DFT results

Q: What does r2SCAN give for Cs2CrSnCl6 [I4/mmm]?
A: The largest atom-resolved magnetic moment is 3.46 Bohr magnetons, the saturation magnetisation μ_0M_s is 0.16 T, the modulus of the electron spin polarization P(EF) is 100 % and the min(E_non-FM) − EFM is 4.2 meV per magnetic atom.

Q: What does r2SCAN give for Ni2TiGe [Fm-3m]?
A: The theoretical energy gap is 0.00 eV.

Task: estimate the r2SCAN+U result for LuCrF5 [P4/mmm].
Answer: magnetization M 0.00 Bohr magnetons per atom

Task: estimate the PBE result for Li3Bi [P63/mmc].
Answer: formation energy per atom -0.54 eV/atom
Experimentally, Li3Bi (BiF3 type (D0_3), Fm-3m) has a formation enthalpy of -224 kJ/mol (298 K).

Task: estimate the r2SCAN result for Fe2RhAl2 [Cmmm].
Answer: formation energy per atom -0.54 eV/atom

Task: estimate the optB86b-vdW result for La2GeI2 [R-3m].
Answer: theoretical smallest direct bandgap minus fundamental bandgap of an isolated layer 0.00 eV, IP of the freestanding monolayer 4.98 eV, ΔE_vac across an isolated layer 0.00 eV, theoretical bandgap difference ΔEg (isolated layer minus bulk crystal) 0.03 eV and areal magnetization of an isolated monolayer 0 μB per nm²

Task: estimate the r2SCAN result for LiRu3Si2 [I4/mmm].
Answer: density ρ 8.37 g/cm³, signed distance to the hull of all other phases (positive above) -15 meV per atom, atomisation energy per atom 5.47 eV/atom and DOS at EF 0.73 per eV per atom

Q: What does r2SCAN give for RbPbLu4Te4 [R-3m]?
A: The formation energy per atom is -1.28 eV/atom.

Task: estimate the PBE result for chromium(II,III) fluoride [C2/c].
Answer: volume per atom 13.7 Å³/atom
Experiment gives it a volume of 12.87 Å³/atom (diffraction).

Task: estimate the PBE result for AlSi7 [I-42m].
Answer: rigidity modulus 28 GPa and tensile modulus 76 GPa

Q: What does r2SCAN give for CuAu3S2 [R-3m]?
A: The magnetization M is 0.00 Bohr magnetons per atom.

Task: estimate the r2SCAN+U result for Cs3Mn2O6 [R3m].
Answer: formation energy per atom -1.72 eV/atom

Task: estimate the PBEsol+DMFT at 600 K, paramagnetic result for Mn5Ge3N8 [P-4] (double counting: following, kelvin: 600).
Answer: DMFT bandgap Eg in the PM phase 0.0 eV, maximum persistent local moment μ_loc (one Cartesian component, paramagnetic DMFT) 4.6 Bohr magnetons and maximum root-mean-square z component of the instantaneous local moment in DMFT 4.68 Bohr magnetons

Task: estimate the r2SCAN result for NdRh6InB2 [P4/mmm].
Answer: density ρ 10.27 g/cm³ and DOS at EF 0.623 per eV per atom

Task: estimate the r2SCAN+rVV10 result for K2V2HCl5 [Amm2].
Answer: volume per atom 22.5 Å³/atom

Q: What does r2SCAN give for Hf9Zr4Fe23 [C2/m]?
A: The largest atom-resolved magnetic moment is 2.56 Bohr magnetons, the saturation magnetisation μ_0M_s is 0.89 T, the modulus of the electron spin polarization P(EF) is 3 % and the min(E_non-FM) − EFM is 100 meV per magnetic atom.